NiCoRu (P3m1, No. 156), substitutional Au on the Ru site (Au(Ru)), 25% Au doping; PW91; density of states within about 0.4 eV of the Fermi energy 1.388 states/eV per atom; spin polarization near the Fermi level -34.78 %; total spin magnetic moment of the cell 10.06 μB; highest spin moment of any atom 1.787 μB
SnMg₄GeSi₂O₁₂ (P1, No. 1); PBEsol (remark: doubtful: the cell and its end members may not have kept one structure); formation energy referenced to the Cc phases of Mg₂GeSiO₆ and Mg₂SnSiO₆ 12.87 meV per atom
Ge3Sn (P-3m1), (10-10) surface, 7.2 Å film, hydrogen-capped; PBE; VBM depth below vacuum 4.4 eV
AgW₂ (001) surface (Fmmm, No. 69), 6.9 Å thick film; LDA; calculated bandgap 0.0 eV
Mo₂TiSi₆ (C222, No. 21); PBE; density of states within about 0.2 eV of the Fermi energy 0.386 states/eV per atom
rock-salt scandium monoselenide (001) surface (Fm3̄m, No. 225), 10.8 Å thick film; PBEsol; mean NN distance 2.682 Å; extent of the slab's atomic coordinates along the surface normal 8.768 Å; shortest interatomic distance 2.637 Å
CrSr₃N₃ (P6₃/m, No. 176), substitutional Ni on the Cr site (Ni(Cr)), 1 out of 4; PW91 (remark: doubtful: it includes the strain energy of another functional's geometry); ΔE_sub 2.6 eV
Hf3N2O3 (Cmcm), C substituting for N, 25% C; PBEsol; lattice parameter a 4.042 Å; lattice parameter b 10.50 Å; cell length c 10.50 Å; average nearest-neighbor distance at the 4-coordinate dopant site 2.166 Å; ΔV_atom/V_atom 0.827 %
Cs4MnCoS4 (I222); MACE-MPA-0 (machine-learned potential); shear modulus (VRH average) 7.12 GPa; E_Hill 18.87 GPa; Γ-point frequency of the computational cell's topmost phonon branch 288.2 1/cm; formation energy referenced to the Ibam phases of Cs₂MnS₂ and Cs₂CoS₂ -11.46 meV per atom; Hill-averaged Poisson ratio 0.325; longitudinal sound speed in the polycrystalline material 2.663 km/s
wurtzite ZnS (P63mc), neutral Li interstitial, 36-atom cell; PBE0 (remark: doubtful: the cell, or its vacuum, may be too small for this result); calculated largest gap near EF 2.945 eV; calculated energy gap between occupied and unoccupied states 0.000 eV [expt.: undoped ZnS (2H, P63mc): band gap = 3.91 eV (2 K, gap at Gamma)]
AuCsICl₂ (Fmmm, No. 69); PBE (remark: doubtful: the cell and its end members may not have kept one structure); formation energy referenced to the I4/mmm phases of CsAuCl₃ and CsAuI₃ -1.387 meV per atom
AlInO₃ (R3c, No. 161), neutral In vacancy (V(In)), 40-atom supercell, elemental reference states; MACE-MPA-0 (machine-learned potential); formation enthalpy 6.7 eV
yttrium oxide iodide (P4/nmm, No. 129), two-dimensional structure, 2-layer slab; SevenNet-l3i5+D3(BJ) (machine-learned potential); cleavage energy 0.3 J/m²
lutetium orthotantalate (010) surface (Pc, No. 7), 15.1 Å thick film; revPBE (remark: doubtful: it includes the strain energy of another functional's geometry); surface energy σ 0.1 J/m²
B2 ScAg (Pm-3m); rev-vdW-DF2 (remark: doubtful: it includes the strain energy of another functional's geometry); ΔHf -0.3 eV atom⁻¹ [expt.: formation enthalpy = -52.5 kJ/mol]
PdRuSi₄ (R3̄m, No. 166), neutral H at an interstitial site (Hᵢ), simulation box of 24 atoms; PBE; maximum host-atom displacement 0.563 Å
ZrPtSi2 (Pmn21), Ir substituting for Pt, 1 in 8; PBE; density of states within about 0.4 eV of the Fermi energy 0.340 states/eV per atom
MoWO₆ (P4mm, No. 99), neutral O vacancy (V(O)) (next to 1 Mo), 32-atom supercell, elemental reference states; optB88-vdW (remark: doubtful: it includes the strain energy of another functional's geometry); formation enthalpy 3.0 eV
Ga₅P₂As₃ (R3m, No. 160), substitutional Bi on the As site (Bi(As)) (site 2 of 3), 1 out of 12; r²SCAN+D3(BJ)-ATM; calculated largest gap near EF 0.867 eV; calculated energy gap between occupied and unoccupied states 0.867 eV [expt.: undoped GaAs0.6P0.4 (alloy, F-43m): band gap = 1.91 eV (300 K)]
Mg2SnSiN4 (I-4), neutral Si-on-Mg antisite (site 2 of 2), 40-atom cell, from the pure elements; PET-OMat-S (machine-learned potential); formation enthalpy 1.9 eV
gallium sesquioxide, film, in (0001) orientation,, film thickness ~9 Å; PBE; EA 3.9 eV
SnGeSi₄ (Imm2, No. 44); GLLB-SC; effective mass of electrons 0.29 m₀
hafnium zirconate (P4̄m2, No. 115), neutral O vacancy (V(O)) (next to 2 Zr), 24-atom supercell, elemental reference states; MACE-MPA-0+D3(BJ) (machine-learned potential); formation enthalpy 5.8 eV
TaSiC₂ (P6₃mc, No. 186), neutral Ta vacancy (V(Ta)), simulation box of 32 atoms; PBEsol; average outward displacement of the defect's nearest neighbors 0.073 Å; maximum host-atom displacement 0.096 Å
Re₂C (P6₃/mmc, No. 194), substitutional Mn on the Re site (Mn(Re)), 1 out of 16; RPBE (remark: doubtful: it includes the strain energy of another functional's geometry); ΔE_sub 0.4 eV
CoMo (101) surface (P4/mmm, No. 123), 12.8 Å thick film; r²SCAN; electron work function 5.1 eV
CuO (P42/mmc); PBEsol (remark: doubtful: it includes the strain energy of another functional's geometry); ΔHf -0.6 eV atom⁻¹ [expt.: CuO (monoclinic, C2/c): formation enthalpy = -157.3 kJ/mol]
CuBe₃ (001) surface (C2/m, No. 12), 12.8 Å thick film; PBEsol (remark: doubtful: it includes the strain energy of another functional's geometry); surface energy σ 2.3 J/m²
In₃AlMg₁₀ (Cm, No. 8); PET-MAD-S 1.6 (machine-learned potential); θD from the mean sound velocity 313.5 K
molybdenum diarsenide (C2/m, No. 12); PBEsol; lattice parameter a 9.050 Å; lattice parameter b 3.281 Å; cell length c 7.683 Å; β angle of the conventional unit cell 119.1 degrees [expt.: a = 9.062, b = 3.296, c = 7.715 Å (monoclinic OsGe2-type, C12/m1 setting, powder XRD, on the paper's own axes)]
aluminium trichloride, two-dimensional structure; r²SCAN; EA 2.0 eV
ZnCd₃S₄ (Pmm2, No. 25); HSE06@PBE; calculated bandgap 2.1 eV